rock salt vanadium monocarbide [Fm$\bar{3}$m, No. 225] was studied in PBEsol, where its volume equals 8.7 Å³/atom. Measurements on it find a volume of 9.14 Å³/atom (diffraction).
Within SevenNet-l3i5 (machine-learned potential), the lithium niobium bismuth oxide Li$_{2}$NbBiO$_{6}$ [R3, No. 146] (remark: without LO-TO splitting) is found to have a top optical phonon of 687 cm-1.
the iron manganese nickel boride Fe$_{2}$MnNi$_{3}$B$_{6}$ [Amm2, No. 38] was studied in SevenNet-0 (machine-learned potential), where its shear modulus (Hill average) equals 61.14 GPa, its Young's modulus (Hill average) equals 167.8 GPa, its Poisson's ratio (Hill average) equals 0.372, its longitudinal speed of sound in a polycrystal equals 6.566 km/s, its transverse speed of sound in a polycrystal equals 2.964 km/s and its elastic Debye temperature equals 495.4 K.
Within PET-OMat-S (machine-learned potential), InGa2Al3N6 [Cm] (+2.4% biaxial strain in the (010) plane, other dimensions held) is found to have an energy relative to the unstrained cell of 16.45 meV/atom and a mean in-plane stress, positive in tension of 8.898 GPa.
CdSnO3 [C2/m] (-3% biaxial strain in the (001) plane, other dimensions held) was studied in PET-OMAD-S (machine-learned potential), where its energy relative to the unstrained cell equals 18.81 meV/atom and its mean in-plane stress, positive in tension equals -7.993 GPa.
hcp elemental silver [P6$_{3}$/mmc, No. 194] was studied in PBE, where its volume equals 17.9 Å³/atom. Measurements on it find a volume of 17.81 Å³/atom (diffraction).
Within PBEsol, RhTi5Al6 [P4/mmm] is found to have a volume of 15.4 Å³/atom.
κ-Co$_{3}$AlC was studied in PBE, where its volume equals 10.3 Å³/atom.
CaF2-type cobalt disilicide was studied in GFN1-xTB (tight binding), where its longitudinal speed of sound in a polycrystal equals 7.044 km/s, its transverse speed of sound in a polycrystal equals 3.045 km/s and its elastic Debye temperature equals 428.2 K. Experiment gives it a Debye temperature of 520 K (calorimetric, low-temperature specific heat).
Within PET-OMat-S (machine-learned potential), intermetallic Fe$_{2}$Co$_{3}$Ni$_{3}$ [P$\bar{4}$m2, No. 115] is found to have a volume of 11.0 Å³/atom.
Within PET-OMAD-S (machine-learned potential), the magnesium zinc oxide Mg$_{4}$ZnO$_{5}$ [I4/m, No. 87] (-2% (001) biaxial strain) is found to have an energy relative to the unstrained cell of 8.002 meV/atom and a mean in-plane stress, positive in tension of -7.104 GPa.
A freestanding sheet of H$_{2}$MnO$_{2}$ (-1% equibiaxial in-plane strain) was studied in PW91, where its ionization energy equals 2.01 eV.
Within r²SCAN, Cd$_{3}$Be$_{3}$S$_{5}$Se [P3m1, No. 156] (+2% [0001] uniaxial strain, lateral dimensions fixed) is found to have a calculated band gap of 1.93 eV.
Within r²SCAN, RbKCl2 [P4/mmm] (+0.5% uniaxial strain along [100]) is found to have an energy relative to the unstrained cell of 0.047 meV/atom and a uniaxial stress, positive in tension of 0.087 GPa.
MoSeTe [P$\bar{6}$m2, No. 187] (-1.2% (0001) biaxial strain) was studied in rev-vdW-DF2, where its volume equals 22.4 Å³/atom.
Within LDA, SnSiO$_{4}$ [Ima2, No. 46] is found to have a calculated band gap of 2.53 eV.